compound & symmetry & case & method & remark & result & experimental value \\
\hline
InTe & P-3m1 & - & HSEsol & - & calculated bandgap 0.7 eV & InTe (tetragonal TlSe-type, I4/mcm): band gap 0.4 eV (77 K, scanning tunnelling spectroscopy) \\
InB$_{4}$NAs$_{4}$ & R3m, rhombohedral & -1.2% (10$\bar{1}$0) biaxial strain & HSE06 & - & calculated bandgap 1.1 eV & - \\
Mo$_{2}$BaO$_{4}$ & I4$_{1}$/amd, tetragonal & lattice fixed to that of CaMo$_{2}$O$_{4}$ & GGA-PBEsol & - & largest single-site spin moment (m$_{max}$) 0.840 Bohr magnetons & - \\
Sc2SnSe & R-3m & on the lattice of Sc2GeSe & r²SCAN & - & frequency of the lowest Γ-point optical mode (negative values denote imaginary frequencies) 154.4 cm⁻¹ & - \\
Zn8AgAu & P2/m & on the lattice of Ni8AgAu & HSE06 & - & calculated bandgap 0.0 eV & - \\
Mn$_{2}$CoFe$_{3}$ & P4/mmm, tetragonal & - & MACE-MPA-0 (machine-learned potential) & - & Hill shear modulus 70.73 GPa; aggregate Young's modulus Y (VRH) 176.3 GPa; elastic constant C$_{11}$ 249.1 GPa; elastic constant C$_{12}$ -10.22 GPa; elastic constant C$_{13}$ 97.82 GPa; elastic constant C$_{33}$ 180.6 GPa & - \\
VMgO$_{2}$ & C2/m, monoclinic & uniaxially strained by +2% along [100] & r²SCAN & - & V/N 10 A^3/atom & - \\
NaSi & P3m1, trigonal & - & rev-vdW-DF2 & - & E$_{form}$ 0.0 eV/atom & - \\
Ru$_{5}$TaSi$_{4}$ & P4/mmm, tetragonal & - & GGA-PBEsol & - & V/N 13 A^3/atom & - \\
MgS & Pmmn & - & GGA-PBEsol & - & elastic-constant Debye temperature T$_{D}$ 311.6 K & - \\
SrCa4CdTe6 & C2/m & - & HISS+SOC & doubtful & electron band mass 1.00 m₀ & - \\
AgVO3 & R-3c & on the lattice of AgTaO3 & GGA-PBEsol & - & average nearest-neighbor distance ⟨d$_{NN}$⟩ 2.083 Å; mean bond length between the V site and its 6 nearest neighbours 1.965 Å & - \\
Al$_{3}$Pt$_{2}$Pd & P4/mmm, tetragonal & lattice fixed to that of PdNi$_{2}$Al$_{3}$ & GGA-PBEsol & - & bulk resistivity × MFP, c direction 10.24 10⁻¹⁶ Ω m² & - \\
AlSc$_{2}$Y$_{2}$N$_{5}$ & Immm, orthorhombic & - & r2SCAN+rVV10 & - & V/N 12 A^3/atom & - \\
BiYO$_{4}$ & C2/c, monoclinic & - & GGA-PBEsol & - & harmonic mean of the directional hole effective masses 2.774 m₀; Hill shear modulus 58.90 GPa; aggregate Young's modulus Y (VRH) 154.4 GPa; Poisson's ratio from the Hill-averaged bulk and shear moduli 0.311; aggregate compressional wave velocity V$_{P}$ 5.290 km s⁻¹ & - \\
NaLiNb2O4 & P-3m1 & 1 + 1 superlattice & QSGW & - & calculated bandgap 2.8 eV & - \\
Ni$_{2}$CoBa$_{6}$Ge$_{3}$ & Cm, monoclinic & - & GGA-PBEsol & doubtful & largest single-site spin moment (m$_{max}$) 0.634 Bohr magnetons & - \\
CaZrO3 & R-3c & - & LAK & - & electron band mass 0.72 m₀ & - \\
Sn$_{2}$CdCaP$_{4}$ & I$\bar{4}$, tetragonal & - & MN15-L & - & electron band mass 0.17 m₀ & - \\
ZrSe$_{2}$ & R$\bar{3}$m, rhombohedral & +0.75% (0001) biaxial strain & BEEF-vdW & - & calculated bandgap 0.5 eV & unstrained ZrSe2 (1T, P-3m1): band gap 1.1 eV \\
V$_{2}$HgO$_{6}$ & Amm2, orthorhombic & - & HSE06 & - & ρ 4.153 g/cm3; average nearest-neighbor distance ⟨d$_{NN}$⟩ 1.771 Å; lattice constant a 5.173 Å; unit-cell edge length b 5.989 Å; unit cell dimension c 10.28 Å; mean bond length between the Hg site and its 5 nearest neighbours 2.294 Å & - \\
Ga$_{2}$Te$_{3}$ & I4$_{1}$md, tetragonal & +0.75% (001) biaxial strain & GGA-PBEsol & doubtful & average electronic part of the relative permittivity 8.227; isotropically averaged refractive index n(λ → ∞) 2.868 & - \\
WO$_{3}$ & P$\bar{4}$2$_{1}$m, tetragonal & - & GGA-PBEsol & - & lattice constant a 7.575 Å; unit cell dimension c 3.875 Å; ρ 6.925 g/cm3 & WO3 (P21/c): density 7.16 g/cm³ \\
Al$_{2}$AuNi & R3m, rhombohedral & - & HSE06 & without LO-TO splitting & highest phonon wavenumber at q = 0 (without LO–TO splitting) 352 cm⁻¹ & - \\